DFT results

SevenNet-0 (machine-learned potential) gives AlInMgO<sub>4</sub> (space group Cm, No. 8) an average volume per atom of 11.5 Å³/atom.
PBE gives GeHfO<sub>8</sub>Sn<sub>2</sub> (space group Pmmm, No. 47) a m<sub>e</sub>* of 0.24 m_0.
PBE predicts that the Sc<sub>Zr</sub> defect in Si<sub>4</sub>Ti<sub>3</sub>Zr (space group Pm, No. 6) (under -2.4% of biaxial strain in the (100) plane (on the ordered crystal's own axes), 1 in 4) has an average DOS within approximately ±0.4 eV of the Fermi level of 0.403 states/eV per atom.
PBE predicts that a neutral Nb interstitial in Nb3S4 (space group P63/m) (28-atom cell) has a maximum host-atom displacement of 0.234 angstrom.
PBE gives a neutral Zr vacancy in monoclinic ZrO2 (space group P21/c) (24-atom cell) a mean radial displacement of the defect's first coordination shell (positive outward) of 0.184 angstrom and a maximum host-atom displacement of 0.353 angstrom.
PBE0@PBE gives the (110) surface of thortveitite-type As<sub>2</sub>Cd<sub>2</sub>O<sub>7</sub> (space group C2/m, No. 12) (11.1 Å film) a VBM depth below vacuum of 9.02 eV.
rSCAN predicts that the (111) surface of Si (15.7 Å film, hydrogen-capped) has a calculated smallest direct gap of 1.989 eV. In experiments on bulk Si (Fd-3m), the smallest direct gap is 3.4 eV (298 K, at Γ).
PBE gives InGa2AlSb2As2 (space group Cm) a bulk elastic modulus of 50 GPa.
rVV10 gives SnGe3TeSe3 (space group Pm) an a-axis length of 4.570 angstrom, a lattice parameter b of 4.101 angstrom and a c lattice constant of 11.66 angstrom.
PBEsol predicts that the (001) surface of Mo<sub>2</sub>Ta (space group Cmcm, No. 63) (4.5 Å film) has a vacuum work function of 4.52 eV.
PBE gives the Ag<sub>Sn</sub><sup>0</sup> defect in Ag<sub>2</sub>NiSn (space group P4/nmm, No. 129) (32-atom cell, from the pure elements) (remark: doubtful: it includes the strain energy of another functional's geometry) a defect formation energy of 0.25 eV.
r²SCAN gives a 2D form of SSe<sub>3</sub>Sn<sub>2</sub> a VBM depth below vacuum of 6.47 eV.
PBE0 predicts that Li2CuMoWO8 (space group P1) has a magnetic moment per atom of 0.08 μB/atom.
HSE06@PBE predicts that the (11-20) surface of Pb<sub>2</sub>S<sub>2</sub>SeSn (space group P3m1, No. 156) (6.4 Å film) has a VBM depth below vacuum of 4.64 eV.
PBE gives a (110) slab of Ca (about 14 Å thick, with Mg for the outermost Ca) an average DOS within approximately ±0.2 eV of the Fermi level of 1.074 states/eV per atom.
PBE predicts that a (110) slab of BN (about 9 Å thick, with Ga for the outermost B) has an average nearest-neighbor distance of 1.611 angstrom, a thickness d from the bottommost to the topmost atom of 8.457 angstrom and a distance from a substituent to the closest unsubstituted atom of the slab of 1.919 angstrom.
rev-vdW-DF2 predicts that MoS<sub>2</sub>Te<sub>2</sub>W (space group P-6m2, No. 187) has an a-axis length of 3.344 angstrom and a c lattice constant of 13.21 angstrom.
PBE+SOC predicts that the (110) surface of zinc-blende CdO (5.4 Å film) has a calculated bandgap energy of 0.88 eV. When bulk CdO (Fm-3m) is measured, the band gap is 0.8 eV.
r²SCAN gives rutile SnO2 (space group P42/mnm) an average volume per atom of 12.1 Å³/atom. When SnO2 (P42/mnm) is measured, the volume is 11.91 Å³/atom (diffraction).
SevenNet-l3i5 (machine-learned potential) gives As substituting for Si in orthorhombic PtSi (space group Pnma) (1 in 16) an energy of substitution of 0.68 eV.
PBE gives Cu<sub>7</sub>Ni (space group Fm-3m, No. 225) an average DOS within approximately ±0.4 eV of the Fermi level of 0.368 states/eV per atom.
r²SCAN gives a neutral Si vacancy (6-fold site) in PdNi3Ge2Si2 (space group Pm) (32-atom cell, from the pure elements) (remark: doubtful: it includes the strain energy of another functional's geometry) a defect formation energy of 1.61 eV.
PBEsol predicts that the (111) surface of antifluorite Li<sub>2</sub>O (7.9 Å film) has an E<sub>surf</sub> of 0.61 J m-2.
PBE predicts that the (11-20) surface of CNNbW (space group P3m1, No. 156) (4.4 Å film) has an average DOS within approximately ±0.2 eV of the Fermi level of 0.841 states/eV per atom.
PET-MAD-S 1.6 (machine-learned potential) predicts that the (010) surface of In<sub>2</sub>N<sub>5</sub>Sc<sub>2</sub>Y (space group Imm2, No. 44) (6.9 Å film) has an E<sub>surf</sub> of 1.12 J m-2.
PBE gives Se substituting for O in La6In2CO (space group P4/mmm) (1 in 4) an a-axis length of 5.238 angstrom, a c lattice constant of 10.52 angstrom, an average distance from the dopant site to its 6 nearest neighbors of 2.858 angstrom and a relative change in volume per atom of 4.271 %.
PBEsol predicts that a neutral Si vacancy (site 1 of 6) in ZrTi3Si8 (space group Cm) (24-atom cell) has a mean radial displacement of the defect's first coordination shell (positive outward) of -0.051 angstrom and a maximum host-atom displacement of 0.271 angstrom.
SCC-DFTB (tight binding) gives the (0001) surface of hcp Ag (space group P63/mmc) (9.7 Å film) an average DOS within approximately ±0.2 eV of the Fermi level of 0.363 states/eV per atom.
PBEsol predicts that the (100) surface of N<sub>2</sub>TaV (space group Imm2, No. 44) (5.7 Å film) has a vacuum work function of 4.28 eV.
PBE predicts that the (0001) surface of Mn3Sn (space group P63/mmc) (8.6 Å film) has an E<sub>surf</sub> of 1.56 J m-2.
PBE predicts that a neutral Sb interstitial in AlSb (space group Cmc21) (under +1.2% of biaxial strain in the (11-20) plane, 32-atom cell) has a maximum host-atom displacement of 1.611 angstrom.
PBEsol predicts that Bi substituting for Mo in a sheet of MoTe2 (25% Bi) has a thickness d from the bottommost to the topmost atom of 4.242 angstrom, an average distance from the dopant site to its 8 nearest neighbors of 3.062 angstrom and a relative change in area per atom of 7.163 %.